Ga2AlN3 (P3m1)
functional: CHGNet 0.3.0 (machine-learned potential)
cell volume per atom: 11 Å3/atom

Ag5PS4Cl2 (Amm2), -0.8% biaxial strain in the (010) plane
functional: LDA
cell volume per atom: 19 Å3/atom
experiment: unstrained Ag5PS4Cl2 (Amm2): volume 21.53 Å³/atom (diffraction)

Ba2Sn2O5Te (I422), P = 2 GPa
functional: PBEsol
cell volume per atom: 17 Å3/atom

ordered Zr0.25Ti0.75O2 (C222), -2.4% (100) biaxial strain
functional: PBEsol
cell volume per atom: 12 Å3/atom

La2InAl2Sb (Imm2), -1% (001) biaxial strain
functional: PBEsol
cell volume per atom: 26 Å3/atom

Ba2ZrTiO6 (P4/mmm), +1% uniaxial strain parallel to [001]
functional: PBEsol
cell volume per atom: 14 Å3/atom

ordered Si0.5Sn0.5 (P63mc)
functional: GFN1-xTB (tight binding)
cell volume per atom: 28 Å3/atom

YInGaN3 (C2/m)
functional: PBEsol
cell volume per atom: 12 Å3/atom

ordered PtGe0.5Si0.5 (Pmma), +1% (001) biaxial strain
functional: PET-OMAD-S (machine-learned potential)
cell volume per atom: 15 Å3/atom

ordered W0.2Mo0.8S2 (Cm), +2% (100) biaxial strain
functional: PET-OMat-S+D3(BJ) (machine-learned potential)
cell volume per atom: 18 Å3/atom

Hf2CSi (Pmmn)
functional: r2SCAN
cell volume per atom: 16 Å3/atom

InGa2As2Sb (P3m1), -1% (10-10) biaxial strain
functional: LDA
cell volume per atom: 26 Å3/atom

cubic BaSnO3 (Pm-3m)
functional: LDA
cell volume per atom: 14 Å3/atom
experiment: volume 13.87 Å³/atom (diffraction)

IrAgCuIn (Pmmm), -2.25% (001) biaxial strain
functional: PBEsol
cell volume per atom: 15 Å3/atom

YGa2InN4 (I-4m2)
functional: MACE-MPA-0 (machine-learned potential)
cell volume per atom: 12 Å3/atom

Al2CS (R3m), -3% (0001) biaxial strain
functional: MACE-MPA-0+D3(BJ) (machine-learned potential)
cell volume per atom: 14 Å3/atom

Gd2CuO4 (I4/mmm)
functional: MACE-MPA-0 (machine-learned potential)
cell volume per atom: 13 Å3/atom
experiment: volume 12.75 Å³/atom (diffraction)

Zr3MoN4 (Cmmm), at 12 GPa
functional: r2SCAN
cell volume per atom: 11 Å3/atom

Mg2SiO4 (Fd-3m), -1.6% uniaxial strain parallel to [110]
functional: rigid-ion Morse (force field)
cell volume per atom: 10 Å3/atom
experiment: unstrained Mg2SiO4 (Fd-3m): volume 9.36 Å³/atom (diffraction)

Nb3TiO8 (P2/m), -0.75% uniaxial strain along [001]
functional: PBEsol
cell volume per atom: 11 Å3/atom

AuPdPtSn (F-43m)
functional: MACE-MPA-0 (machine-learned potential)
cell volume per atom: 18 Å3/atom

SnBi2Te4 (I-4m2), -0.5% uniaxial strain parallel to [001]
functional: MACE-MPA-0 (machine-learned potential)
cell volume per atom: 36 Å3/atom

CaLaAuSi3 (Amm2)
functional: LDA
cell volume per atom: 21 Å3/atom

HfSnO4 (Cmmm), +2% uniaxial strain along [010]
functional: PBEsol
cell volume per atom: 13 Å3/atom

14H-SiC, +1.5% (10-10) biaxial strain
functional: MACE-MPA-0 (machine-learned potential)
cell volume per atom: 11 Å3/atom
experiment: unstrained SiC (P3m1): volume 10.35 Å³/atom (diffraction)

Sn4S4Se3Te (Pm)
functional: rev-vdW-DF2
cell volume per atom: 25 Å3/atom

WVO4 (Cmmm)
functional: PBEsol
remark: not the ground state
cell volume per atom: 10 Å3/atom

FeCoNi2 (Cm), +3% (001) biaxial strain
functional: MEAM (force field)
cell volume per atom: 12 Å3/atom

Zr2MoRu3Si3 (Amm2)
functional: PBEsol
cell volume per atom: 15 Å3/atom

Ge3Sn2SiN8 (Pm), +3% uniaxial strain along [100]
functional: PET-OMat-S (machine-learned potential)
cell volume per atom: 14 Å3/atom

BP (Fmm2)
functional: PBE+D3(BJ)
cell volume per atom: 16 Å3/atom
experiment: BP (F-43m): volume 11.77 Å³/atom (diffraction)

Pb2SSe (P4/mmm), -2.4% biaxial strain in the (110) plane
functional: PBEsol+SOC
cell volume per atom: 26 Å3/atom